## SnS2 (space group I-42d), (110) surface, 6.1 Å film
GW (G₀W₀@PBEsol) results
computed energy band gap: 2.83 eV
experiment: bulk SnS2 (2H polytype, hexagonal layered, P-3m1): band gap = 2.25 eV (single crystal, 300 K, FTIR optical absorption)

## PtPd3Au2 (space group P4/mmm), (101) surface, 13.6 Å film
HSE06 results
computed energy band gap: 0.00 eV

## Pt₈PdCu₂ (space group C2/m), (100)-oriented surface, thickness t = 13.4 Å
vdW-DF-cx results
computed energy band gap: 0.00 eV

## Ti4CoAl3 (space group Cm), (010) surface, 4.5 Å film
r2SCAN+rVV10 results
computed energy band gap: 0.00 eV

## CdI2-type CaI₂, 2D sheet, 1 ML
LDA results
computed energy band gap: 3.71 eV
experiment: bulk CaI2 (P-3m1): band gap = 6.0 eV

## Zr₄CoPd (space group P4/mcc)
HSE06 results
computed energy band gap: 0.00 eV

## RbLiMoO4 (space group P63)
TASK results
computed energy band gap: 5.61 eV

## Ti₄Mo (space group P2₁/m), (100)-oriented surface, thickness t = 8.9 Å
HSE06 results
computed energy band gap: 0.00 eV